r2SCAN gives Pb6CdSTe6 (R3m) (ε_biax = -1% in the (0001) plane) an energy relative to the unstrained cell of 1.434 meV/atom and a mean in-plane stress, positive in tension of -0.684 GPa. rVV10 gives NbS3 (Cmcm) a density of states within about 0.2 eV of the Fermi level of 0.273 states/eV per atom. r2SCAN gives kyanite (Al2SiO5) (ε_biax = +2% in the (001) plane) a volume of 9.4 Å³ per atom. As measured, unstrained Al2SiO5 (P-1) has a volume of 9.19 Å³/atom (diffraction). SevenNet-0 (machine-learned potential) predicts that SrIrPd (Imma) has a shear modulus (Hill average) of 35.00 GPa, a Young's modulus (Hill average) of 95.18 GPa, a Poisson's ratio (Hill average) of 0.360, a longitudinal speed of sound in a polycrystal of 3.882 km/s, a transverse speed of sound in a polycrystal of 1.817 km/s and an elastic Debye temperature of 223.7 K. r2SCAN predicts that IrCoAl2 (P4/mmm) (ε_biax = +2% in the (001) plane) has a lattice constant a of 2.989 Å, a lattice constant c of 5.715 Å, a density of 9.924 g/cm³, a mean distance to the nearest neighbour of 2.528 Å, a shortest distance from Co to its first shell of neighbours of 2.505 Å and a longest distance from Co to its first shell of neighbours of 2.505 Å. PBEsol predicts that Fe5Ga2Si (I4/mmm) has a volume of 10.9 Å³ per atom. RPA@r2SCAN gives Ga (Im-3m) an energy relative to the Pa-3 structure of 6.59 meV/atom. SevenNet-0 (machine-learned potential) gives MnNi6Ga (P4/mmm) (remark: without LO-TO splitting) a highest zone-center phonon of 251 cm⁻¹. evGW0@PBEsol gives InGa3Al2N6 (C222) (ε_biax = -1% in the (001) plane) a calculated smallest direct gap of 3.027 eV. PBEsol+U predicts that cubic perovskite BaPuO3 has a largest spin moment on one atom of 4.202 μB. r2SCAN gives ZnTiO3 (Pnma) an onset of strong absorption (10 per μm) of 3.000 eV, a reflectance at 589 nm of 21.61 %, a refractive index at 589 nm of 2.738, an extinction coefficient at 589 nm of 0.000, a refractive index at 193 nm of 2.090 and an extinction coefficient at 193 nm of 1.106. PBEsol+D3 gives BaSrCa2Te8 (P422) (remark: doubtful: it includes the strain energy of another functional's geometry) a formation energy of -1.15 eV per atom.